Computed values

DFT-r2SCAN run on MnCo3B2 (Fmm2, no. 42) finished: ΔE_f = -0.28 eV per atom
DFT-PBEsol run on Ti3Cu2 (I4/mmm, no. 139) finished: elastic stiffness constant C33 = 172.2 GPa, elastic stiffness constant C44 = 87.74 GPa, Drude ħω_p (rms average over x, y and z) = 4.018 eV, basal-plane Drude plasma energy ħω_p = 4.461 eV, direction-averaged ρλ = 9.134 10⁻¹⁶ Ω m², ρ_0λ within the basal plane = 7.268 10⁻¹⁶ Ω m²
DFT-PBEsol run on CaCu4In (F-43m, no. 216), +1.5% uniaxial strain along [001] (remark: without LO-TO splitting) finished: top zone-centre optical mode = 258 cm^-1
PET-OMat-S (machine-learned potential) run on HfTi2C2N (P3m1) finished: ΔE_f = -1.22 eV per atom
DFT-PBEsol run on AcAlF6 (R-3m, no. 166), at 8 GPa finished: average volume per atom = 11.4 A^3/atom
DFT-r2SCAN run on W3Zn2CdGe6 (Fmmm) finished: average volume per atom = 16.0 A^3/atom
DFT-HSE06 run on MgCrTeO6 (P312, no. 149) finished: minimum optical phonon frequency ω_min at the Γ point (imaginary modes negative) = -325.7 cm^-1
DFT-HSE06 run on Au2InGaSe4 (I-4) finished: ΔE_f = -0.40 eV per atom
DFT (LDA) run on Sc2InAlN4 (Pm) finished: conduction-band effective mass = 0.26 m_0
DFT-r2SCAN run on L12 Cu3Al finished: bulk modulus B = 149 GPa
DFT-HSE06 run on YGaAl2N4 (Pmm2, no. 25) finished: conduction-band effective mass = 0.53 m_0
DFT-PBEsol run on Cs2ThBr6 (P-3m1, no. 164) finished: Voigt–Reuss–Hill shear modulus = 5.24 GPa, VRH-averaged elastic modulus E = 13.67 GPa, elastic stiffness constant C11 = 22.97 GPa, elastic stiffness constant C12 = 8.30 GPa, elastic stiffness constant C13 = 6.33 GPa, elastic stiffness constant C33 = 18.25 GPa
MACE-MPA-0 (machine-learned potential) run on ZrNiCu (I4mm, no. 107) finished: average volume per atom = 15.3 A^3/atom
DFT-r2SCAN run on Y3ScC2Se2 (P3m1, no. 156) finished: ΔE_f = -1.42 eV per atom
TM run on Sc2SnO5 (Cmc21) finished: theoretical lowest direct bandgap = 2.362 eV
DFT-r2SCAN run on Cs3AgTe (P63/m, no. 176), -0.5% uniaxial strain along [0001] finished: strain energy E_s = 0.101 meV/atom, uniaxial stress (tension positive) = -0.132 GPa
DFT-r2SCAN run on Mg2SiSeS3 (P1) finished: crystal density = 2.584 g/cc, average distance from each atom to its closest neighbor = 2.249 Å, lattice parameter a = 5.376 Å, lattice parameter b = 5.452 Å, cell length c = 6.671 Å, ⟨d_NN⟩ (Mg site, 4-fold coordination) = 2.492 Å
DFT-PBEsol run on Ti3SnC (Pm-3m, no. 221) finished: Poisson's ratio (Voigt–Reuss–Hill average) = 0.376, polycrystalline longitudinal elastic wave velocity v_l = 5.983 km/s, polycrystalline shear wave velocity = 2.664 km/s, θ_D from the mean sound velocity = 364.8 K
MACE-MPA-0+D3(BJ) (machine-learned potential) run on thortveitite-type scandium pyrosilicate finished: average volume per atom = 11.7 A^3/atom [observed: volume 11.47 Å³/atom (diffraction)]
SOGGA11 run on W2IrNi (Pmm2, no. 25) finished: polycrystalline shear wave velocity = 2.705 km/s, θ_D from the mean sound velocity = 368.9 K
GW (G₀W₀@PBE) run on Zn6S5Te (Cm) finished: theoretical band-gap energy = 1.95 eV
MACE-MPA-0 (machine-learned potential) run on Sn4Ge7Si (P3m1, no. 156), -2% biaxial strain in the (0001) plane finished: strain energy E_s = 7.501 meV/atom, avg. in-plane stress (+ = tension) = -2.278 GPa
SevenNet-0 (machine-learned potential) run on Na3Ag2AuF6 (C2/m, no. 12), -0.8% biaxial strain in the (001) plane finished: average volume per atom = 16.2 A^3/atom
DFT-r2SCAN run on CuAl (P4/mmm) (remark: without LO-TO splitting) finished: top zone-centre optical mode = 260 cm^-1